Within SevenNet-0+D3(BJ) (machine-learned potential), ZrSi2O6 (C222) (at 4 GPa) is found to have a volume of 17 Å³/atom. Within r²SCAN, trigonal Ga<sub>2</sub>AlIn<sub>3</sub>As<sub>6</sub> (P31m, No. 157) is found to have a bulk modulus of 64 GPa. monoclinic B<sub>6</sub>N<sub>3</sub>AsP<sub>2</sub> (Cm, No. 8) was studied in PBEsol, where its lattice constant a equals 15.20 Å, its lattice constant b equals 2.892 Å, its lattice constant c equals 4.823 Å, its density equals 3.819 g/cm³, its mean distance to the nearest neighbour equals 1.681 Å and its β of the conventional cell equals 90.14 °. When SiO2 (P41212) is measured, the electronic permittivity is 2.202 (along c), the refractive index is 1.48 (α-cristobalite, at 589 nm, single value listed) and the size of the birefringence is 0.003 (β-cristobalite (low), at 589 nm). α-cristobalite SiO2 (P41212) was studied in PBEsol, where its lowest optical phonon at the zone centre (negative if imaginary) equals 45.22 cm⁻¹, its mean electronic relative permittivity equals 2.254, its long-wavelength refractive index (mean over directions) equals 1.501 and its birefringence (extraordinary less ordinary index) equals -0.004. Within r²SCAN, monoclinic Ru<sub>3</sub>WO<sub>8</sub> (C2/m, No. 12) (-4.5% biaxial strain in the (010) plane) is found to have a density of states within about 0.4 eV of the Fermi level of 0.546 states/eV per atom. Experimentally, CdTe (P63mc) has a band gap of 1.47 eV (film, UV-Vis absorption). Within HSE06@PBE, hexagonal cadmium telluride is found to have a calculated band gap of 1.3 eV. Within HSEsol, a sheet of NiIBr (+1% biaxial strain in its plane) is found to have a magnetic moment of 0.7 μB/atom. In experiments on Co2MnGe (Fm-3m), the saturation moment per atom is 1.267 μB (5 K, SQUID magnetometry). cubic Co<sub>2</sub>MnGe (Fm-3m, No. 225) was studied in PBEsol, where its magnetic moment equals 1.2 μB/atom. hexagonal ordered Ta<sub>0.5</sub>Nb<sub>0.5</sub>C (P-6, No. 174) was studied in PBEsol, where its volume equals 12 Å³/atom. Within LDA, tetragonal InAgTi<sub>2</sub> (P4mm, No. 99) (+2% uniaxial strain along [100]) is found to have a lattice constant c of 6.390 Å, a density of 7.794 g/cm³, a mean distance to the nearest neighbour of 2.770 Å, a shortest distance from Ti to its first shell of neighbours of 2.715 Å, a longest distance from Ti to its first shell of neighbours of 3.360 Å and a mean transverse strain of -1.180 %. trigonal Mo<sub>2</sub>W<sub>3</sub>TaN<sub>6</sub> (P3m1, No. 156) (+1.6% biaxial strain in the (0001) plane) was studied in PBEsol, where its volume equals 10 Å³/atom. tetragonal CuMg<sub>4</sub>O<sub>5</sub> (I4/mmm, No. 139) (+2% biaxial strain in the (001) plane, other dimensions held) was studied in PBEsol, where its density of states within about 0.2 eV of the Fermi level equals 0.320 states/eV per atom, its energy relative to the unstrained cell equals 7.960 meV/atom and its mean in-plane stress, positive in tension equals 6.890 GPa.